Simulation summary

Within vdW-DF3-opt2, Li2ZnHfS4 (#111) is found to have a highest zone-centre vibration of the computed cell of 368.6 cm⁻¹.

MgMnF4 (#15) was studied in r2SCAN+rVV10, where its net magnetic moment equals 0.83 μB per atom.

Within MACE-MPA-0 (machine-learned potential), HfCrAl4 (Pmma) is found to have a formation energy of -0.12 eV per atom.

Within CAM-B3LYP, the point defect Ni(Cu) in Cu2CdSnSe3Te (#8) (25% Ni doping) (remark: doubtful) is found to have a calculated widest gap near the Fermi level of 2.761 eV.

Within HSE12s, a (100)-oriented PtAl3 surface (#62) (10.2 Å thick film) (remark: doubtful) is found to have a density of states within about 0.2 eV of the Fermi level of 0.270 states/eV per atom.

Within PBEsol, SrHgPb (#186) is found to have a formation energy of -0.54 eV per atom.

Measurements on TiCo (Pm-3m) find a band gap of 0 eV (a metal, no gap). TiCo (#63) was studied in HSE12, where its calculated band gap equals 0.00 eV.

Within OFR2, a (001)-oriented Y2Ta2C3 surface (#12) (16.3 Å thick film) is found to have a density of states within about 0.2 eV of the Fermi level of 0.476 states/eV per atom.

a (10-10)-oriented TiCoGe surface (#186) (10.3 Å thick film) was studied in HSE06, where its calculated band gap equals 0.00 eV.

Within r2SCAN, the point defect O(N) in Ni3N (#182) (1 out of 6) is found to have a density of states within about 0.4 eV of the Fermi level of 0.663 states/eV per atom.

Within HSE06, a (110)-oriented Mn2Fe3Pd3Ni2 surface (#99) (3.8 Å thick film) (remark: not the ground state) is found to have a work function of 4.38 eV.

LaCoPoO6 (#149) was studied in optPBE-vdW (remark: doubtful), where its hole mass (harmonic mean over directions) equals 2.880 m_e.

Within MACE-MPA-0 (machine-learned potential), a (001)-oriented Ba2NiO4 surface (#139) (12.9 Å thick film) is found to have a surface energy of 0.45 J/m².

The neutral point defect Va(H) (site 2 of 5) in InNH5OF4 (#2) (24-atom host supercell) was studied in GW (G0W0@r2SCAN) (remark: doubtful), where its calculated widest gap near the Fermi level equals 5.491 eV.

BaSr2LaIn4 (#139) was studied in HSE06, where its volume equals 34.3 Å³ per atom.

a (0001)-oriented Zn6InGa8 surface (#148) (9.4 Å thick film) was studied in HSE06 (remark: doubtful: it includes the strain energy of another functional's geometry), where its surface energy equals 0.52 J/m².

Within rVV10, the neutral point defect Va(Pd) (site 1 of 2) in PtPd3Se8 (#12) (36-atom host supercell) is found to have a density of states within about 0.4 eV of the Fermi level of 0.416 states/eV per atom.

Within vdW-DF2, Cr substituting for W in hexagonal WC (P-6m2) (1 in 18) (remark: doubtful: it includes the strain energy of another functional's geometry) is found to have a substitution energy of 0.60 eV.

a (101)-oriented Ru2PtAl3 surface (#123) (5.7 Å thick film) was studied in PBEsol, where its calculated band gap equals 0.00 eV.

The (110) surface of Sc4Ni2GaGe4 (C2/m) (7.6 Å film) was studied in r2SCAN, where its surface energy equals 1.78 J/m².

a (100)-oriented ZrAg2 surface (#139) (7.0 Å thick film) was studied in MEAM (force field), where its surface energy equals 1.61 J/m².

The point defect F(O) (6-fold site) in Li3BiO4 (#13) (12.5% F doping) was studied in r2SCAN, where its net spin moment of the cell equals 0.985 μB and its largest spin moment on one atom equals 0.235 μB.

Within HSE06, the point defect Zn(Ga) in V6PtGa (#200) (1 out of 4) is found to have a density of states within about 0.4 eV of the Fermi level of 0.698 states/eV per atom.

In experiments on CaAl2Se4 (Cccm), a = 6.33 Å (crystal structure determination, on the paper's own axes). Within r2SCAN, CaAl2Se4 (Cccm) is found to have a lattice constant a of 6.226 Å, a lattice constant b of 10.69 Å and a lattice constant c of 10.69 Å.

A neutral Se-on-Bi antisite (site 1 of 2) in Ni3Bi2Se2 (C2/m) (28-atom cell, from the pure elements) was studied in r2SCAN+rVV10, where its formation energy equals 0.13 eV.

Within HISS, the neutral point defect Va(Ag) in Pd3AgCu2 (#123) (24-atom host supercell) (remark: doubtful) is found to have a density of states within about 0.4 eV of the Fermi level of 0.310 states/eV per atom.

The (001) surface of Ru5PdGa6 (Immm) (19.1 Å film) was studied in PBEsol, where its surface energy equals 1.99 J/m².

Within SCAN+rVV10, CaAs (P-62m) (remark: doubtful: it includes the strain energy of another functional's geometry) is found to have a formation energy of -1.25 eV per atom.

Within HSE06, a (10-10)-oriented LaPdAg2In4 surface (#166) (6.7 Å thick film) is found to have a density of states within about 0.2 eV of the Fermi level of 0.431 states/eV per atom.

The neutral point defect H(i) in Ca2SnS4 (#55) (28-atom cell, μi = μi(pure element)) was studied in vdW-DF3-opt2 (remark: doubtful: it includes the strain energy of another functional's geometry), where its formation energy equals 0.50 eV.

A neutral Pd-on-Al antisite in FePd6Al (P4/mmm) (32-atom cell, from the pure elements) was studied in r2SCAN, where its formation energy equals 2.19 eV.

Within MVS, MnAl2Ga (#136) is found to have a calculated band gap of 0.22 eV.